Simulation summary

Formula; Symmetry; System; Method; Remark; Result; observed
M'-yttrium tantalate; -; substitutional Bi impurity at the Ta site, 1 in 4; HSE06; -; "a 5.143 angstrom; b 5.498 angstrom; c 5.325 angstrom; average bond length at the dopant site (6 nearest neighbors) 2.100 angstrom; relative change in mean atomic volume 1.759 %"; -
AlB2-type magnesium diboride; -; -; r2SCAN; -; "a 3.066 angstrom; c 3.519 angstrom; ρ 2.662 g/cm³; average nearest-neighbour interatomic distance 2.012 angstrom; separation of the closest pair of atoms 1.770 angstrom"; a = 3.086, c = 3.524 Å (hexagonal AlB2-type, ceramic, X-ray diffraction), density 2.57 g/cm³
NbPd2; Immm; substitutional In impurity at the Nb site, 1 in 9; r2SCAN; -; "a 2.870 angstrom; b 3.883 angstrom; c 8.455 angstrom; average bond length at the dopant site (12 nearest neighbors) 2.842 angstrom; relative change in mean atomic volume 0.819 %"; -
Ta2Rh3Ni3; Pmmm; -; PBEsol; -; "a 3.773 angstrom; b 3.780 angstrom; c 7.369 angstrom"; -
SSe3SnTa; -; 2D sheet; r2SCAN; -; "a 3.657 angstrom; b 6.733 angstrom; thickness between the outermost atoms 3.103 angstrom"; -
copper metasilicate (CuSiO3); Pmma; substitutional Sc impurity at the Cu site, 12.5% Sc; r2SCAN+D3(BJ); not the ground state; "a 8.748 angstrom; b 2.843 angstrom; c 4.597 angstrom; average bond length at the dopant site (4 nearest neighbors) 1.997 angstrom; relative change in mean atomic volume 1.249 %"; -
antiperovskite InNSc3; -; substitutional Sr impurity at the In site, 1 in 8; r2SCAN; -; "a 4.504 angstrom; average bond length at the dopant site (12 nearest neighbors) 3.280 angstrom; relative change in mean atomic volume 2.690 %"; -
Ag2Cu; P-3m1; Ni substituting for Ag (site 2 of 3), 1 in 24; r2SCAN; -; "a 2.812 angstrom; c 20.07 angstrom; average bond length at the dopant site (12 nearest neighbors) 2.821 angstrom; relative change in mean atomic volume -1.333 %"; -
As3In4P; Pm; substitutional Se impurity at the P site, 1 in 4; r2SCAN; -; "a 6.993 angstrom; b 4.329 angstrom; c 7.487 angstrom; average bond length at the dopant site (4 nearest neighbors) 2.762 angstrom; relative change in mean atomic volume 2.058 %"; -
Ca2MgO3; Immm; S substituting for O (site 2 of 2), 1 in 15; HSE06; -; "a 3.286 angstrom; b 4.817 angstrom; c 9.895 angstrom; average bond length at the dopant site (6 nearest neighbors) 2.561 angstrom; relative change in mean atomic volume 5.671 %"; -
Pt2S3Se3Zr; P3m1; substitutional Cl impurity at the Se site (site 2 of 3), 1 in 12; r2SCAN+D3(BJ); -; "a 3.653 angstrom; c 16.62 angstrom; average bond length at the dopant site (3 nearest neighbors) 2.540 angstrom; relative change in mean atomic volume -0.026 %"; -
orthorhombic silver aluminum oxide; -; substitutional Pb impurity at the Al site, 1 in 8; r2SCAN; -; "a 5.522 angstrom; b 7.019 angstrom; c 5.489 angstrom; average bond length at the dopant site (4 nearest neighbors) 2.149 angstrom; relative change in mean atomic volume 4.406 %"; -
CdS5SeZn5; R3; -; HSE06; -; "a 6.787 angstrom; c 19.26 angstrom"; -
BaMg2Sn2; P4/nmm; -; r2SCAN; -; "a 4.925 angstrom; c 24.26 angstrom; ρ 4.779 g/cm³; average nearest-neighbour interatomic distance 3.064 angstrom; separation of the closest pair of atoms 2.835 angstrom"; -
NbSe5Te3W3; P3m1; substitutional N impurity at the Se site (site 3 of 5), 1 in 15; r2SCAN+rVV10; -; "a 3.373 angstrom; c 27.36 angstrom; average bond length at the dopant site (3 nearest neighbors) 2.010 angstrom; relative change in mean atomic volume -1.251 %"; -
BaBeHP; P3m1; substitutional B impurity at the Be site, 1 in 9; r2SCAN; -; "a 3.981 angstrom; c 4.996 angstrom; avg. dopant–NN distance 1.249 angstrom; relative change in mean atomic volume -1.534 %"; -
In6As5Sb; P-1; Se substituting for As (site 2 of 3), 1 in 10; r2SCAN; -; "a 4.044 angstrom; b 7.072 angstrom; c 10.82 angstrom; average bond length at the dopant site (6 nearest neighbors) 2.915 angstrom; relative change in mean atomic volume 0.554 %"; -
S3SeSnTi; Imm2; -; r2SCAN; -; "a 7.038 angstrom; b 7.519 angstrom; c 10.41 angstrom"; -
GeK2Se3; P-1; substitutional Sr impurity at the K site (site 1 of 2), 1 in 12; r2SCAN; -; "a 6.921 angstrom; b 7.526 angstrom; c 8.555 angstrom; average bond length at the dopant site (6 nearest neighbors) 3.192 angstrom; relative change in mean atomic volume -1.036 %"; -
In3Pd2; P-3m1; substitutional Nb impurity at the Pd site, 1 in 12; r2SCAN; -; "a 4.588 angstrom; c 5.558 angstrom; average bond length at the dopant site (11 nearest neighbors) 2.921 angstrom; relative change in mean atomic volume 1.582 %"; -
H3O2Rb; Cmc21; -; HSE06; -; "a 4.214 angstrom; b 11.23 angstrom; c 6.033 angstrom"; -
potassium hexabromoosmate(IV) (K2OsBr6); C2/m; -; HSE06; -; "a 12.60 angstrom; b 7.575 angstrom; c 7.720 angstrom; ρ 4.233 g/cm³; average nearest-neighbour interatomic distance 2.695 angstrom; lattice angle β of the conventional cell 127.2 degrees"; -
H2MnSeO5; C2/c; Fe substituting for Mn, 1 in 4; r2SCAN; not the ground state; "a 7.112 angstrom; b 8.178 angstrom; c 7.817 angstrom; average bond length at the dopant site (6 nearest neighbors) 2.125 angstrom; relative change in mean atomic volume -1.366 %"; -
As2BaHf; R-3m; -; r2SCAN; -; "a 4.081 angstrom; c 22.14 angstrom; ρ 7.264 g/cm³; average nearest-neighbour interatomic distance 2.889 angstrom; separation of the closest pair of atoms 2.769 angstrom"; -
AlMg4Pd; I422; -; r2SCAN; -; "a 6.725 angstrom; c 5.185 angstrom; ρ 3.266 g/cm³; average nearest-neighbour interatomic distance 2.754 angstrom; separation of the closest pair of atoms 2.592 angstrom"; -
C3Cr2NTi2; R-3m; -; r2SCAN; -; "a 2.946 angstrom; c 28.77 angstrom; ρ 5.751 g/cm³; average nearest-neighbour interatomic distance 2.057 angstrom; separation of the closest pair of atoms 2.010 angstrom"; -
AlCo2Cu2; R-3m; -; PBEsol; -; "a 2.554 angstrom; c 29.71 angstrom; ρ 8.068 g/cm³; average nearest-neighbour interatomic distance 2.452 angstrom; separation of the closest pair of atoms 2.420 angstrom"; -
Hg4Mg2Se3Te3; P1; substitutional Cd impurity at the Hg site (site 3 of 4), 1 in 12; r2SCAN; -; "a 4.487 angstrom; b 8.946 angstrom; c 9.908 angstrom; average bond length at the dopant site (4 nearest neighbors) 2.753 angstrom; relative change in mean atomic volume -0.088 %"; -
1T-TiSe2; P-3m1; Sn substituting for Se, 1 in 18; r2SCAN+rVV10; -; "a 3.537 angstrom; c 6.062 angstrom; average bond length at the dopant site (3 nearest neighbors) 3.085 angstrom; relative change in mean atomic volume -1.075 %"; -
karelianite (vanadium trioxide); -; substitutional Hf impurity at the vanadium site, 1 in 16; r2SCAN; -; "a 5.018 angstrom; c 14.04 angstrom; average bond length at the dopant site (6 nearest neighbors) 2.078 angstrom; relative change in mean atomic volume 2.041 %"; -
HfSiW; Pnma; -; r2SCAN; -; "a 6.903 angstrom; b 3.504 angstrom; c 8.156 angstrom"; -
Mo2P4TaW; P3m1; -; r2SCAN; -; "a 3.254 angstrom; c 12.88 angstrom; ρ 9.575 g/cm³; average nearest-neighbour interatomic distance 2.464 angstrom; separation of the closest pair of atoms 2.452 angstrom"; -